DFT results

[PET-OMat-S (machine-learned potential)] TiNiGeSi [Pm]: VRH shear modulus G = 51.85 GPa, Young's modulus (Voigt–Reuss–Hill average) = 136.8 GPa
[optB88-vdW] CdI2-type tin(IV) selenide: V/N = 27.5 Å^3/atom [experimental value: volume 25.73 Å³/atom (diffraction)]
[PBE+D3] Ga₄TeSe₂S [P3m1, no. 156]: computed minimum vertical band gap = 0.381 eV
[PBE+U] Gd2Al3Ge4 [Cmce]: largest atomic spin magnetic moment = 6.930 μB
[HSE06@PBE] ZrO2 [P42/nmc], at 6 GPa: computed minimum vertical band gap = 6.179 eV [experimental value: ZrO2 (tetragonal, P42/nmc): smallest direct gap 5.87 eV (film, nanostructure, 5 nm layers in Al2O3 nanolaminate, Al2O3 absorption subtracted, optical transmission and reflection)]
[RPBE] CoZnTe₂ [P3̄m1, no. 164]: DOS within ~0.2 eV of EF = 0.746 states/eV per atom, average electron speed at the Fermi level = 3.998 10⁵ m/s
[PBEsol] V₂PdNiSi₂ [R3m, no. 160]: magnetic moment = 0.18 μ_B/atom
[RPBE] CoCuGe₂ [Pnnm, no. 58], on the lattice of IrCuGe2: DOS within ~0.2 eV of EF = 0.665 states/eV per atom
[SCAN] ScGe₂SbTe₅ [P3m1, no. 156] (remark: doubtful: it includes the strain energy of another functional's geometry): E_f = -0.41 eV/atom
[r2SCAN] Au₅HBr₄ [I4/mmm, no. 139] (remark: doubtful: it includes the strain energy of another functional's geometry): E_f = -0.04 eV/atom
[PET-OMat-S (machine-learned potential)] MnZr2MoB8 [Pmmm]: VRH shear modulus G = 189.9 GPa, Young's modulus (Voigt–Reuss–Hill average) = 454.1 GPa, Poisson's ratio (Voigt–Reuss–Hill average) = 0.195, polycrystalline longitudinal sound velocity = 8.945 km s⁻¹, S-wave velocity of the polycrystalline material = 5.505 km s⁻¹, θD from the mean sound velocity = 860.9 K
[PBE] CoNi₂B₃ [Amm2, no. 38]: distance from cobalt to the furthest atom in its first coordination sphere = 2.161 Å
[PET-OMat-S (machine-learned potential)] ordered Sc₀.₅Al₀.₅N [P4/mmm, no. 123]: compression modulus = 209 GPa
[PET-OMat-S (machine-learned potential)] ordered Sc₀.₅Ga₀.₅N [P4̄m2, no. 115], +1.5% uniaxial strain along [100]: strain energy = 1.666 meV atom⁻¹, uniaxial stress (+ tensile, − compressive) = 2.655 GPa
[GFN1-xTB (tight binding)] rock-salt PbTe [Fm-3m], -1.2% uniaxial strain along [001]: strain energy = 4.551 meV atom⁻¹, uniaxial stress (+ tensile, − compressive) = -4.087 GPa
[rSCAN] NaPt2S3 [R-3m] (remark: doubtful: it includes the strain energy of another functional's geometry): E_f = -0.73 eV/atom
[LDA] AgCu₅Sn₂ [Pmm2, no. 25], +1.6% biaxial strain in the (001) plane: DOS within ~0.2 eV of EF = 0.250 states/eV per atom
[MACE-MPA-0+D3(BJ) (machine-learned potential)] Sn2LaTaO6 [C2/m]: VRH shear modulus G = 38.35 GPa, Young's modulus (Voigt–Reuss–Hill average) = 100.9 GPa, Poisson's ratio (Voigt–Reuss–Hill average) = 0.316, polycrystalline longitudinal sound velocity = 4.506 km s⁻¹, S-wave velocity of the polycrystalline material = 2.337 km s⁻¹, θD from the mean sound velocity = 312.7 K
[PET-OMat-S (machine-learned potential)] hexagonal tungsten carbide, +1% biaxial strain in the (0001) plane, other dimensions held (remark: without LO-TO splitting): highest phonon wavenumber at q = 0 (without LO–TO splitting) = 597 1/cm
[PBE+U] Co₂NiNb₂O₈ [C2/c, no. 15]: magnetic moment = 0.61 μ_B/atom
[PBEsol] BaSrRuO₄ [I4mm, no. 107], -4.5% biaxial strain in the (001) plane: DOS within ~0.2 eV of EF = 0.376 states/eV per atom, strain energy = 70.73 meV atom⁻¹, average in-plane stress (σxx + σyy)/2 (tensile > 0) = -20.18 GPa
[PET-OMAD-S (machine-learned potential)] fluorite-type cobalt disilicide: compression modulus = 194 GPa [experimental value: CoSi2 (Fm-3m): bulk modulus 158 GPa (298 K, 660 A film on Si(100), from fitted C11 and C12, Brillouin scattering)]
[MACE-MPA-0 (machine-learned potential)] PbSrTi2O6 [I-42m]: V/N = 12.4 Å^3/atom
[PBE] Hf₂TiO₆ [P3̄m1, no. 164], on the lattice of Hf2ZrO6: electron effective mass = 2.27 m0